crystal  symmetry  case  functional  remark  result  experiment
Ga5ScN6 (gallium scandium nitride)  R3, rhombohedral  constrained to the Ga5AlN6 lattice  DFT (r2SCAN)  -  mean distance to the nearest neighbour 1.924 Å; mean distance from the Sc site to its 4 nearest neighbours 2.043 Å  -
y-yttrium disilicate  -  -  DFT (r2SCAN)  -  energy of formation -3.5 eV per atom  -
MoSSe  P63mc, hexagonal  +0.8% uniaxial deformation along [1-100]  GFN1-xTB (tight binding)  doubtful: it relaxed to a cell whose proportions differ from the given one's by over 8%  lowest optical phonon at the zone centre (negative if imaginary) 17.60 cm⁻¹  -
rock-salt lanthanum bismuthide  -  constrained to the LaSb lattice  revPBE  -  density of states within about 0.2 eV of the Fermi level 0.147 states/eV per atom  -
ScGaAl2N4 (scandium gallium aluminum nitride)  P-42m, tetragonal  -  DFT (PBEsol)  -  hole mass (harmonic mean over directions) 2.646 m_e; shear modulus (Hill average) 76.94 GPa; Young's modulus (Hill average) 202.0 GPa; elastic constant C11 238.0 GPa; elastic constant C12 147.7 GPa  -
Si2GeO6  C222, orthorhombic  P = 10 GPa  DFT (r2SCAN)  doubtful  hole mass (harmonic mean over directions) 2.375 m_e  -
zinc-blende gallium arsenide  F-43m, cubic  -  hybrid DFT (HSE06)  -  calculated band gap 1.3 eV  band gap = 1.42 eV (zincblende, 300 K, spectroscopic ellipsometry)
Zr2TaNbN4 (zirconium tantalum niobium nitride)  Pmm2, orthorhombic  (001)-plane biaxial strain: -1%  DFT (PBEsol)  -  density of states within about 0.2 eV of the Fermi level 0.317 states/eV per atom; energy relative to the unstrained cell 4.633 meV/atom; mean in-plane stress, positive in tension -6.561 GPa  -
Ga3Al2P5  R3m  -  DFT (r2SCAN)  -  calculated band gap 1.9 eV  -
K2Na2OI2  I4/mmm, tetragonal  -  DFT (PBEsol)  -  lattice constant a 5.235 Å; lattice constant c 15.51 Å; density 3.078 g/cm³; mean distance to the nearest neighbour 2.587 Å; shortest distance from I to its first shell of neighbours 3.099 Å; longest distance from I to its first shell of neighbours 3.099 Å  -
NaBiTe2 (sodium bismuth telluride)  R-3m, rhombohedral  -  MACE-MPA-0 (machine-learned potential)  -  energy of formation -0.6 eV per atom  -
intermetallic AuPdSn2  P-31m, trigonal  P = 4 GPa  DFT (PBEsol)  -  lattice constant a 7.121 Å; lattice constant c 5.531 Å; density 11.09 g/cm³; mean distance to the nearest neighbour 2.739 Å; shortest distance from Au to its first shell of neighbours 2.737 Å; longest distance from Au to its first shell of neighbours 2.765 Å  -
SrBaPb2S6 (strontium barium lead sulfide)  I-42m, tetragonal  -  DFT (PBEsol)  doubtful  density of states within about 0.2 eV of the Fermi level 0.053 states/eV per atom  -
SnBi2Se4 (tin bismuth selenide)  I-4m2, tetragonal  -  PET-OMat-S (machine-learned potential)  -  energy of formation -0.3 eV per atom  -
intermetallic Au2In  P63/mmc, hexagonal  -  SevenNet-l3i5 (machine-learned potential)  -  volume 20 Å³ per atom  -
CuCdS2 (copper cadmium sulfide)  P-4m2, tetragonal  -  DFT-LDA  -  energy of formation -0.5 eV per atom  -
BaK2S2 (barium potassium sulfide)  P-3m1, trigonal  -  DFT (PBE)  -  lowest optical phonon at the zone centre (negative if imaginary) 73.31 cm⁻¹  -
intermetallic Fe2PtCo  I4/mmm, tetragonal  -  SevenNet-0 (machine-learned potential)  -  volume 12 Å³ per atom  -
In4P2NSb  R3m, rhombohedral  -  DFT (r2SCAN)  -  lattice constant a 4.111 Å; lattice constant c 41.19 Å; density 5.429 g/cm³; mean distance to the nearest neighbour 2.443 Å; shortest distance from P to its first shell of neighbours 2.507 Å; longest distance from P to its first shell of neighbours 2.585 Å  -
Li2PtF6 (lithium hexafluoroplatinate(IV))  P42/mnm, tetragonal  (001)-plane biaxial strain: +2%  DFT (PBE)  -  volume 12 Å³ per atom  unstrained Li2PtF6 (P42/mnm): volume = 10.93 Å³/atom (150 K, diffraction)
TiMo7  C2/m  -3% uniaxial strain along [001]  DFT (r2SCAN)  -  lattice constant a 5.493 Å; lattice constant b 9.022 Å; lattice constant c 5.282 Å; density 9.636 g/cm³; mean distance to the nearest neighbour 2.634 Å; shortest distance from Mo to its first shell of neighbours 2.626 Å  -
NaW2O4  Fd-3m  -  MS2  doubtful: it includes the strain energy of another functional's geometry  energy of formation -1.4 eV per atom  -
CaCu2ZrS4  Pc  -  DFT (PBE)  doubtful: it includes the strain energy of another functional's geometry  energy of formation -1.1 eV per atom  -
CoNi3Si8 (cobalt nickel silicide)  Pmmm, orthorhombic  (001)-plane biaxial strain: +1%  PET-MAD-S 1.6 (machine-learned potential)  -  energy relative to the unstrained cell 2.410 meV/atom; mean in-plane stress, positive in tension 2.952 GPa  -
HfVO4 (hafnium vanadium oxide)  P-421m, tetragonal  (001)-plane biaxial strain: +1%  DFT (PBE)  -  net moment 0.2 μB per atom  -
Li2TiMoO6 (lithium titanium molybdenum oxide)  P4/mmm, tetragonal  -  AM05  -  volume 11 Å³ per atom  -
ordered ZnS0.5Se0.5  P-4m2, tetragonal  (110)-plane biaxial strain: +0.8%  DFT (PBE)  without LO-TO splitting  top optical phonon 270 cm⁻¹  -
PrNi2Ge3 (praseodymium nickel germanide)  I4/mmm, tetragonal  -  DFT (PBE)  -  energy of formation -0.6 eV per atom  -
W2MoSi6  C2/m  -1% biaxial strain in the (010) plane  MACE-MPA-0 (machine-learned potential)  -  lowest optical phonon at the zone centre (negative if imaginary) 120.1 cm⁻¹  -
RuAgO3 (ruthenium silver oxide)  Fd-3m, cubic  +0.5% uniaxial deformation along [111]  PET-OMAD-S (machine-learned potential)  -  volume 12 Å³ per atom  -
CaSrTi2O6 (calcium strontium titanium oxide)  P4/mmm, tetragonal  P = 6 GPa  GLLB-SC  -  mean electron mass 0.70 electron masses  -
PbSrTi2O6 (lead strontium titanium oxide)  I-42m, tetragonal  constrained to the PbSrSn2O6 lattice  DFT (PBE)  -  mean distance to the nearest neighbour 2.212 Å; mean distance from the Ti site to its 6 nearest neighbours 2.054 Å  -